At the PBEsol level, Be2Au (space group I4/mmm, No. 139) shows an incompressibility of 157 GPa.
At the r2SCAN+rVV10 level, CuLiAsP3 (space group Pc, No. 7) shows an incompressibility of 61 GPa.
At the r2SCAN+rVV10 level, HfSc2MgDy6S14 (space group P2/m, No. 10) shows an incompressibility of 64 GPa.
At the r2SCAN+rVV10 level, MgRbCsGeTe4 (space group C2, No. 5) shows an incompressibility of 13 GPa.
According to r2SCAN, Sn16Al16La6Sb21 (space group P-3m1, No. 164) has an incompressibility of 51 GPa.
According to r2SCAN+rVV10, CdMg3Sb4 (space group P2_1, No. 4) has an incompressibility of 44 GPa.
According to r2SCAN, La2SnO2S2 (space group R-3m) has an incompressibility of 87 GPa.
At the r2SCAN level, LaRuIrB2 (space group F222) shows an incompressibility of 188 GPa.
At the r2SCAN level, Mn3Ni5Sn4 (space group P-3m1) shows an incompressibility of 122 GPa.
At the r2SCAN level, BiNi2Y4Ca (space group I4/mcm, No. 140) shows an incompressibility of 58 GPa.
According to r2SCAN, ZnHgTe2 (space group P-4m2, No. 115) has an incompressibility of 45 GPa.
At the PBEsol level, Ta3AgO8 (space group P-1, No. 2) shows an incompressibility of 156 GPa.
According to r2SCAN+U, Mo7WO24 (space group P1, No. 1) has an incompressibility of 35 GPa.
At the r2SCAN+rVV10 level, SnPo (space group Fm-3m) shows an incompressibility of 46 GPa.
According to r2SCAN, Hf4KN5 (space group R-3m, No. 166) has an incompressibility of 179 GPa.
According to r2SCAN+U, Al2Fe2As2O9 (space group Pbam, No. 55) has an incompressibility of 109 GPa.
At the r2SCAN+rVV10 level, ZrTe2O6 (space group P2_1/c, No. 14) shows an incompressibility of 44 GPa.
At the r2SCAN+rVV10 level, K2PrSbS4 (space group Cm) shows an incompressibility of 38 GPa.
According to r2SCAN, copper dialuminide (space group Immm, No. 71) has an incompressibility of 112 GPa. Experimentally, CuAl2 (I4/mcm) has a bulk modulus of 117 GPa (powder, equation of state fit).
At the r2SCAN level, Mg2Al7O (space group R-3m) shows an incompressibility of 88 GPa.
At the r2SCAN level, CdGe2Te2Br2 (space group P-3m1, No. 164) shows an incompressibility of 17 GPa.
According to r2SCAN, Ti3ON3 (space group I-43m, No. 217) has an incompressibility of 176 GPa.
At the r2SCAN+rVV10 level, Tl2ReTcS4 (space group P1) shows an incompressibility of 31 GPa.
At the r2SCAN+rVV10 level, In3ScNa2Te6 (space group R-3m, No. 166) shows an incompressibility of 39 GPa.
According to PBEsol, ScSe (space group P63/mmc) has an incompressibility of 92 GPa.
At the r2SCAN level, In2PS (space group P4/mmm, No. 123) shows an incompressibility of 79 GPa.
According to PBEsol, CdPt5Ra4 (space group C2/m, No. 12) has an incompressibility of 67 GPa.
At the r2SCAN level, Ti4CsGe2Si2Te4 (space group C222, No. 21) shows an incompressibility of 43 GPa.
At the r2SCAN+rVV10 level, Al2HgSiAs4 (space group I-4, No. 82) shows an incompressibility of 75 GPa.
According to r2SCAN, W6ThS8 (space group R-3, No. 148) has an incompressibility of 110 GPa.
At the r2SCAN level, IrRu6W (space group P-6m2, No. 187) shows an incompressibility of 343 GPa.
At the r2SCAN level, praseodymium scandium oxide (space group Pnma, No. 62) shows an incompressibility of 172 GPa.